Simulation summary

According to PBEsol+DMFT, Ir5CoAl4 (P4/mmm) (at 20 GPa) has a largest paramagnetic-state d-shell local moment at long times of 1.651 μ_B and a max. d-shell μ_inst of 1.923 μ_B.
At the DFT (PBEsol) level, monoclinic ZnPb2SnTe4 (P2/m, No. 10) shows a computed energy gap of 0.00 eV.
At the DFT-LDA level, rhombohedral Ge4SSe2Te (R3m, No. 160) (remark: doubtful: it relaxed to a cell whose proportions differ from the given one's by over 8%) shows an atomic volume of 21.8 Å³/atom.
According to WC, hexagonal TeS (P63/mmc, No. 194) has a N(E) within ~0.2 eV of EF of 0.585 states/eV per atom and a Fermi-surface average of vF of 7.771 10⁵ m/s.
At the DFT (PBEsol) level, orthorhombic In3Ga3NSb5 (Pmm2, No. 25) shows a N(E) within ~0.4 eV of EF of 0.447 states/eV per atom.
According to evGW0@PBEsol, cubic germanium disulfide (Fd-3m, No. 227) has a computed energy gap of 1.11 eV. Measurements on GeS2 (amorphous) find an optical gap of 3.15 eV.
At the r2SCAN-L level, VSnO4 (Pmc21) shows a largest local spin magnetic moment μ_spin of 1.027 μ_B.
According to r2SCAN meta-GGA, Co5Al4 (I4/mmm) has a N(E) within ~0.2 eV of EF of 0.411 states/eV per atom, a near-EF spin polarization of -24.14 % and a largest local spin magnetic moment μ_spin of 1.522 μ_B.
According to DFT (PBEsol), monoclinic FeIr4 (C2/m, No. 12) ((001) in-plane biaxial strain of -1%) has a magnetic moment of 0.00 μB per atom.
According to DFT (PBEsol), orthorhombic Ba2SrY3Ag3Al3 (Imm2, No. 44) has a ΔHf of -0.13 eV atom⁻¹.
According to CHGNet 0.3.0 (machine-learned potential), Sr2ScFe3O9 (P-3m1) has a softest optical mode frequency at q = 0 (negative if unstable) of -298.9 cm-1.
According to TPSS, tetragonal GaScAl2N4 (I-4m2, No. 119) has an atomic volume of 9.6 Å³/atom.
According to rVV10, NbHf2Te3SSe2 (Cm) has a N(E) within ~0.2 eV of EF of 0.479 states/eV per atom, a Hill shear modulus of 19.54 GPa, a VRH Young's modulus of 48.83 GPa and a VRH Poisson's ratio of 0.250.
At the MACE-MPA-0 (machine-learned potential) level, tetragonal Sc2CoGa (P4/mmm, No. 123) shows a bulk modulus B0 of 88 GPa.
According to r2SCAN meta-GGA, TiRuSi (Pnma) (-3% biaxial strain in the (001) plane) has an a of 5.938 Å, a lattice parameter b of 3.858 Å, a c-axis length of 7.373 Å, a ρ_calc of 6.962 g/cc, an average nearest-neighbor distance of 2.467 Å and a distance from ruthenium to the closest atom in its first coordination shell of 2.378 Å.
At the r2SCAN meta-GGA level, tetragonal ZrPd5Ag2 (I4/mmm, No. 139) shows an a of 4.071 Å, a c-axis length of 15.55 Å, a ρ_calc of 10.81 g/cc and an average nearest-neighbor distance of 2.797 Å.
At the r2SCAN meta-GGA level, monoclinic aluminum phosphate (P21, No. 4) shows a shortest Al nearest-neighbor distance of 1.723 Å.
At the optB88-vdW level, orthorhombic HfGeW2Si2 (Amm2, No. 38) shows a N(E) within ~0.2 eV of EF of 0.461 states/eV per atom.
According to SevenNet-l3i5 (machine-learned potential), tetragonal Nb5Mo4Fe (P4/mmm, No. 123) has a ΔHf of -0.12 eV atom⁻¹.
According to DFT (PBEsol), tetragonal BaCdMnZn2As2O2 (I4mm, No. 107) has an atomic volume of 17.2 Å³/atom.
At the DFT (PBEsol) level, Hg2Zn5S7 (I-4m2) shows a bulk modulus B0 of 73 GPa.
According to DFT (PBEsol), Hf2CSe MAX phase has a ΔHf of -1.25 eV atom⁻¹.
According to vdW-DF2, trigonal magnesium orthosilicate (P-3m1, No. 164) (remark: doubtful: it includes the strain energy of another functional's geometry) has a ΔHf of -3.00 eV atom⁻¹. Experimentally, Mg2SiO4 (forsterite, Pnma) has a formation enthalpy of -2176.9 kJ/mol, or -3.2232 eV/atom (298 K).
According to SevenNet-0 (machine-learned potential), triclinic CsPH (P1, No. 1) (remark: doubtful: it relaxed to a cell whose proportions differ from the given one's by over 8%) has a Hill shear modulus of 4.18 GPa, a VRH Young's modulus of 10.90 GPa, a VRH Poisson's ratio of 0.305, an isotropic aggregate VP of 2.381 km/s, a transverse acoustic velocity vT in polycrystalline form of 1.261 km/s and a ΘD (elastic) of 128.6 K.
At the HSE06 hybrid DFT level, rhombohedral InSbF6 (R-3, No. 148) (using the InAsF6 cell parameters) (remark: doubtful: two programs disagree under PBEsol) shows a computed energy gap of 4.28 eV.
At the HSE06 hybrid DFT level, monoclinic Ba2La2Cu2Se3S3 (Pm, No. 6) ((001) in-plane biaxial strain of +1.5%) shows a computed energy gap of 1.84 eV.
According to HSE06 hybrid DFT, monoclinic Sr2RuFeO6 (C2/m, No. 12) (-1% uniaxial strain parallel to [100]) (remark: doubtful: two programs disagree under PBEsol) has a largest local spin magnetic moment μ_spin of 4.136 μ_B and a strain energy Es of 0.946 meV/atom.
At the rVV10 level, rhombohedral BiAsSe3 (R3m, No. 160) (remark: doubtful: the gap is so narrow that the bands may be inverted) shows a CBM effective mass of 0.42 m_0.
At the DFT-LDA level, Cd3Zn2Te5 (I-4m2) shows a softest optical mode frequency at q = 0 (negative if unstable) of 21.66 cm-1.
At the HSE06 hybrid DFT level, monoclinic Na2Se5 (C2/m, No. 12) shows a ρ_calc of 4.126 g/cc, an average nearest-neighbor distance of 2.593 Å, an a of 9.420 Å, a lattice parameter b of 7.961 Å, a c-axis length of 5.122 Å and a lattice angle β of the conventional cell of 112.5 degrees.
According to vdW-DF-C09, monoclinic Na2Ge2Se5 (P21/c, No. 14) has an atomic volume of 28.1 Å³/atom. As measured, Na2Ge2Se5 (Pna21) has a volume of 26.54 Å³/atom (293 K, diffraction).
According to r2SCAN meta-GGA, Ti3NbAl8 (Cm) has a distance from titanium to the closest atom in its first coordination shell of 2.706 Å and a maximum first-shell Ti–neighbour separation r_max of 3.032 Å.